Simulation summary

Compound & Symmetry & Case & Theory & Volume [Å³ per atom] & expt. \\
\hline
WYN$_{3}$ & C2/c, No. 15 & P = 7.5 GPa & r²SCAN & 13.7 & - \\
Pt$_{7}$Ta & I4/mmm, No. 139 & - & GGA-PBEsol & 15.2 & - \\
rocksalt SnS & - & - & r²SCAN+rVV10 & 24.2 & volume 24.39 Å³/atom (diffraction) \\
Pt$_{3}$Ti$_{2}$S$_{4}$Se$_{6}$ & P3m1, No. 156 & - & rev-vdW-DF2 & 20.6 & - \\
CrNb$_{5}$ & Cmmm, No. 65 & (001) biaxial strain, ε = +1% & SevenNet-l3i5 (machine-learned potential) & 17.6 & - \\
C$_{4}$H$_{24}$F$_{12}$N$_{12}$Zr$_{2}$ & P-1, No. 2 & - & GGA-PBEsol & 11.0 & - \\
Ir$_{2}$Ti & Cmmm, No. 65 & - & OFR2 & 14.4 & - \\
C$_{6}$H$_{8}$B$_{2}$Te$_{4}$ & P-1, No. 2 & P = 1 GPa & HSE06+D3 & 15.5 & - \\
MoHf$_{5}$C$_{4}$N$_{2}$ & C2/m, No. 12 & - & PET-OMat-S (machine-learned potential) & 11.9 & - \\
AlZn$_{4}$Rh$_{5}$ & P4/mmm, No. 123 & - & r²SCAN+SOC & 13.3 & - \\
Lu3S4 & I-43d & - & MACE-MPA-0 (machine-learned potential) & 19.3 & - \\
Hf$_{2}$Sr$_{3}$S$_{7}$ & I4/mmm, No. 139 & - & GGA-PBEsol & 24.4 & - \\
Sn$_{3}$Cu$_{6}$AgNi$_{2}$ & Imm2, No. 44 & P = 10 GPa & r²SCAN & 13.3 & - \\
CaTaNO2 & P4mm & - & GGA-PBEsol & 13.1 & - \\
6R-TaS$_{2}$ & - & uniaxial [1-100] strain of -2.4% & rev-vdW-DF2 & 18.7 & unstrained TaS2 (Fmm2): volume 35.06 Å³/atom (diffraction) \\
CuTiHf & P4/nmm, No. 129 & (110) biaxial strain, ε = -0.75% & GGA-PBEsol & 16.3 & - \\
CoMoTaTi & Imm2, No. 44 & - & r²SCAN+rVV10 & 15.2 & - \\
Cs2UO2Cl4 & C2/m & +4.5% biaxial strain in the (010) plane & r²SCAN & 31.5 & unstrained Cs2UO2Cl4 (C2/m): volume 28.39 Å³/atom (20 K, diffraction) \\
Na3AlF6 & I4/mmm & at 10 GPa & TPSS & 12.4 & Na3AlF6 (P21/c) at ambient pressure: volume 11.79 Å³/atom (295 K, diffraction) \\
ZrCrSb & Pnma & - & MACE-MPA-0 (machine-learned potential) & 19.7 & - \\
Ta$_{3}$HfBe$_{8}$ & Fmmm, No. 69 & - & r²SCAN & 11.7 & - \\
GaPt$_{2}$PdSc$_{4}$ & R-3m, No. 166 & - & HSE & 18.1 & - \\
PtSn$_{2}$VS$_{8}$ & P-3m1, No. 164 & collinear AFM, moments changing sign from one (0001) plane to the next & rev-vdW-DF2 & 20.6 & - \\
MnGe$_{2}$ & P4/mmm, No. 123 & ferromagnetic order & DFT-LDA & 14.1 & - \\